DFT results

- silver carbonate (space group P2_1/m): PET-OMAD-S (machine-learned potential) shear modulus (Hill average) 18.47 GPa, Young's modulus (Hill average) 50.81 GPa, Poisson's ratio (Hill average) 0.376, longitudinal speed of sound in a polycrystal 3.855 km/s, transverse speed of sound in a polycrystal 1.721 km/s, elastic Debye temperature 250.8 K
- SnPb (space group P4/mmm): PET-OMAD-S (machine-learned potential) shear modulus (Hill average) 9.20 GPa, Young's modulus (Hill average) 25.95 GPa, highest zone-centre vibration of the computed cell 80.94 cm⁻¹, energy of mixing from Pb and Sn in the Fm-3m structure 5.908 meV/atom, Poisson's ratio (Hill average) 0.410, longitudinal speed of sound in a polycrystal 2.508 km/s
- ScInW2N6 (space group Pm), -2% (100) biaxial strain: r2SCAN meta-GGA calculated band gap 1.74 eV
- NbNiSn (space group P6_3/mmc): PET-OMat-S (machine-learned potential) volume 16.6 Å³ per atom
- MgZn2AsClI2 (space group Pm): r2SCAN+D3(BJ) calculated smallest direct gap 2.216 eV
- Zn6S3Te2Se (space group C2): r2SCAN meta-GGA electron effective mass 0.17 electron masses
- YScIn2N4 (space group P4mm): HSE06 hybrid DFT formation energy -0.81 eV per atom
- Hf3N (space group P6322): MS-B86bl volume 17.2 Å³ per atom
- Cu2ZnPbS4 (space group I-4): DFT (PBEsol) (remark: metallic, and in good metals electrons carry most of the heat; the lattice part leaves out scattering by electrons, so may be too high) lowest optical phonon at the zone centre (negative if imaginary) 71.23 cm⁻¹, mean lattice thermal conductivity at 300 K 6.894 W/(m K), lattice thermal conductivity across the c axis at 300 K 7.214 W/(m K), lattice thermal conductivity along the c axis at 300 K 6.254 W/(m K), mean lattice thermal conductivity at 300 K with a single isotope of each element 6.971 W/(m K)
- thallium indium disulfide-II: PET-OMAD-S (machine-learned potential) volume 23.4 Å³ per atom; vs measured: volume 23.39 Å³/atom (diffraction)
- SrCa3Se8 (space group P2): AM05 calculated band gap 0.25 eV
- SrSnSe2 (space group Cm): DFT (PBEsol) (remark: doubtful: the gap is so narrow that the bands may be inverted) electron effective mass 0.14 electron masses